First-principles data

According to HSE06, AuOCl (space group R-3) has a calculated least direct gap of 2.55 eV.
According to PBE, MgBe2Cl6 (space group Fdd2) has a formation energy of -1.58 eV per atom.
According to LDA, trititanium pentoxide (space group C2/m, no. 12) (compare: mixture) has a volume in LDA of 10.18 Å³ per atom and a formation energy in LDA of -3.334 eV per atom. Experimentally, Ti3O5 (Cmcm) has a volume of 10.77 Å³/atom (diffraction). Experimentally, Ti3O5 (α) has a formation enthalpy of -2460.5 kJ/mol (298 K).
According to r²SCAN+U, Ga2AlCrO6 (space group Cmc2_1, no. 36) has a net magnetic moment of 0.00 μB per atom.
According to r2SCAN, LaH3 (space group Fm-3m) has a net magnetic moment of 0.00 μB per atom.
At the PBE level, TiPtGa (space group P6_3/mmc, no. 194) shows a shear modulus of 53.5 GPa and a Young's modulus of 145 GPa.
At the rev-vdW-DF2 level, rock-salt tin telluride (space group Fm-3m, no. 225) shows a volume of 32.4 Å³ per atom. Experimentally, it has a volume of 31.11 Å³/atom (diffraction).
At the r2SCAN level, Na2FeScS4 (space group P2/m, no. 10) shows a calculated band gap of 0.81 eV.